## Cd2UF8 in I-42m
r2SCAN+U results
density: 6.30 g/cm³

## Ti4C2N in P2/c
r2SCAN results
volume: 11.3 Å³/atom

## triclinic V<sub>3</sub>Mn<sub>3</sub>Ni<sub>2</sub>O<sub>12</sub> in P1
r2SCAN+rVV10 results
volume: 9.8 Å³/atom

## hexagonal FeLa<sub>5</sub>Ge<sub>3</sub> in P6<sub>3</sub>/mcm
r2SCAN results
formation energy: -0.54 eV/atom

## Rb2Se3 in Cmc21
r2SCAN+rVV10 results
volume: 33.0 Å³/atom
observed: volume 34.02 Å³/atom (diffraction)

## rhombohedral MoScO<sub>3</sub> in R-3
r2SCAN results
density: 5.37 g/cm³
energy above competing phases: 119 meV/atom
cohesive energy: 6.40 eV/atom

## monoclinic Cu<sub>2</sub>Rb<sub>6</sub>F<sub>9</sub> in Cm
PBE results
formation energy: -2.27 eV/atom

## cubic VLi<sub>7</sub>O<sub>4</sub>F<sub>4</sub> in F-43m
r2SCAN results
formation energy: -2.83 eV/atom

## Ba3TiWO8 in R3m
r2SCAN results
density: 5.84 g/cm³
energy above competing phases: 50 meV/atom
cohesive energy: 6.27 eV/atom

## monoclinic ZnCuS<sub>4</sub> in P2<sub>1</sub>/c
r2SCAN+rVV10 results
density: 4.29 g/cm³
energy above competing phases: 71 meV/atom
cohesive energy: 3.38 eV/atom
states at Fermi level: 0.30 per eV per atom

## ZrRuSiAs in P4/nmm
r2SCAN results
volume: 16.9 Å³/atom

## CsSc(SeO3)2 in P63mc
PBE results
formation energy: -1.74 eV/atom

## triclinic ReLiF<sub>5</sub> in P-1
r2SCAN results
largest atomic moment: 0.84 μB
magnetisation: 0.00 T
lead of parallel spins over the best other order: -84 meV per magnetic atom

## YNiPt in P63/mmc
r2SCAN results
magnetic moment: 0.00 μB/atom

## hexagonal ZrTlSe<sub>2</sub> in P6<sub>3</sub>/mmc
r2SCAN results
volume: 26.5 Å³/atom

## monoclinic Be<sub>2</sub>GeSiN<sub>4</sub> in Pm
r2SCANh results
formation energy: -1.09 eV/atom